formula  symmetry  theory  volume [Å³/atom]  measured
Cl1 Fe1 Li1 Mo1 O4  P2₁/m, #11  r2SCAN+U  15.4  volume 15.05 Å³/atom (diffraction)